compound & space group & case & functional & remark & computed electronic band gap [eV] & experiment \\
\hline
tetragonal InAl4Sb5 & I-4m2 & -0.8% biaxial strain in the (001) plane & HSE06 & - & 1.65 & - \\
Sr2BiNbO6 & R-3 & - & MN12-SX & - & 3.30 & - \\
NaYRuH6 & F-43m & -1.6% biaxial strain in the (111) plane & B3LYP & - & 4.39 & - \\
NiRu3 & C2/m & - & LDA & - & 0.00 & - \\
monoclinic SrGe2Br6 & C2/m & - & r2SCAN+rVV10 & - & 2.72 & - \\
tetrarooseveltite (BiAsO4) & - & - & r2SCANh & - & 4.37 & - \\
tetragonal GeO2 & - & +1.8% shear strain between [001] and [100] & DSH & doubtful: the cell may not be fully relaxed & 5.12 & unstrained GeO2 (rutile, P42/mnm): band gap 4.68 eV (10 K, optical absorption) \\
Cu & - & +1% uniaxial strain along [110] & r2SCAN+D3(BJ) & - & 0.00 & unstrained Cu (Fm-3m): band gap 0 eV (a metal, no gap) \\
tetragonal TiHfO4 & I4_1/a & on the lattice of TiGeO4 & r²SCAN & - & 3.89 & TiHfO4 (orthorhombic, Pbcn): optical gap 3.42 eV (nanostructure, nanocrystalline sputtered film, allowed indirect transition, optical transmission) \\
orthorhombic In2Al2PAs3 & Pmm2 & - & HSE06 & - & 1.68 & - \\
LaY5Sc2O12 & P1 & - & r²SCAN & - & 4.95 & - \\
triclinic LaTeO3F & P-1 & - & TM & - & 3.81 & - \\